DFT results

NbVSi2 (R-3m)
functional: PET-OMat-S (machine-learned potential)
lowest zone-centre optic mode frequency (negative when imaginary): 162.8 1/cm

NiPd2IrGe2 (P-4m2), -1.6% strain applied along the [001] axis
functional: DFT (PBE)
average volume per atom: 14.8 Å³ per atom

Ni2BaAs2 (C2/m)
functional: DFT (PBE)
average volume per atom: 20.5 Å³ per atom

GeF2 (P212121), (100)-plane biaxial strain: -1%
functional: rev-vdW-DF2
average volume per atom: 15.7 Å³ per atom
experiment: unstrained GeF2 (P212121): volume 16.73 Å³/atom (diffraction)

NbNaOH3 (P-1)
functional: PET-OMat-S (machine-learned potential)
average volume per atom: 11.8 Å³ per atom

tetragonal RuSrO3 (I4/mcm), +0.75% strain applied along the [100] axis
functional: DFT (PBEsol)
average volume per atom: 11.9 Å³ per atom
experiment: unstrained RuSrO3 (Pnma): volume 12.08 Å³/atom (diffraction)

Ge3Si (P63mc), (0001)-plane biaxial strain: -2.4%
functional: revTPSS
total energy per atom referenced to zero strain: 15.50 meV atom⁻¹
average in-plane normal stress (+ tensile, − compressive): -4.832 GPa

Ga5YN6 (P-3m1)
functional: PET-OMAD-S (machine-learned potential)
c44: 94.60 GPa
ν_H: 0.264
longitudinal acoustic velocity (polycrystalline average): 6.993 km s⁻¹
polycrystalline shear wave velocity: 3.960 km s⁻¹
Debye characteristic temperature from elastic data: 603.8 K